Calculated properties

Within DFT (r2SCAN), KBiO2 (R-3m, no. 166) is found to have a mean electron mass of 0.37 electron masses. Within DFT (LDA), MnCl2 (C2/m) (-1% biaxial strain in the (001) plane) is found to have a net moment of 0.00 μB per atom. Within HSE06@PBE, K2YAgBr6 (Fm-3m) is found to have a calculated band gap of 4.44 eV. B2 NiZr was studied in DFT (r2SCAN), where its density of states within about 0.2 eV of the Fermi level equals 1.040 states/eV per atom and its mean Fermi velocity equals 4.587 10⁵ m/s. Within DFT (r2SCAN), Ba2LaTaO6 (P4/mmm, no. 123) (remark: doubtful: it includes the strain energy of another functional's geometry) is found to have an energy of formation of -3.12 eV per atom. ordered SnS0.5Se1.5 (P-3m1, no. 164) was studied in DFT (LDA), where its mean electron mass equals 0.32 electron masses. Sc2InN3 (P-3m1) (+2% uniaxial strain along [0001], other dimensions held) was studied in DFT (PBE), where its calculated smallest direct gap equals 1.995 eV. BiSb3Te6 (R3m) (-1.5% biaxial strain in the (0001) plane) was studied in PBE+D3(BJ), where its volume equals 31.5 Å³ per atom. Within MACE-MPA-0 (machine-learned potential), O3-type NaCrS2 is found to have a bulk modulus of 65 GPa. Measurements on Si0.5Ge0.5 (diamond-type random alloy, Fd-3m) find a highest zone-centre phonon of 490 cm⁻¹ (film, 300 K, Raman scattering). ordered Si0.5Ge0.5 (Cm, no. 8) (+0.8% isotropic strain within the (010) plane) was studied in Tersoff (force field) (remark: without LO-TO splitting), where its top optical phonon equals 504 cm⁻¹. RuNi2Si6 (P-3m1, no. 164) was studied in DFT (PBE), where its density of states within about 0.2 eV of the Fermi level equals 0.263 states/eV per atom. ordered Ga0.5Al0.5P (R3m, no. 160) (R3m site ordering, fraction of unlike pairs = 38%) was studied in DFT (PBE), where its energy relative to the R3m order with 25% unlike pairs equals 0.543 meV/atom. Within optB86b-vdW, Nb5C2N3 (R-3m) (remark: doubtful) is found to have a density of states within about 0.2 eV of the Fermi level of 0.413 states/eV per atom. Within DFT (PBE), Ag5CuSn2 (Pmm2, no. 25) (+1.5% uniaxial strain parallel to [100]) is found to have a density of states within about 0.2 eV of the Fermi level of 0.258 states/eV per atom, an energy relative to the unstrained cell of 1.385 meV/atom and a uniaxial stress, positive in tension of 1.132 GPa. Hf2ZrNbO8 (Pmm2, no. 25) was studied in PET-OMAD-S (machine-learned potential), where its volume equals 10.8 Å³ per atom. Within DFT (PBEsol), Ba3ZrRu2O9 (P63/mmc, no. 194) (under biaxial strain of -3.6% in the (0001) plane, other dimensions fixed) is found to have a mean distance to the nearest neighbour of 2.120 Å, a shortest distance from O to its first shell of neighbours of 1.936 Å and a longest distance from O to its first shell of neighbours of 2.032 Å.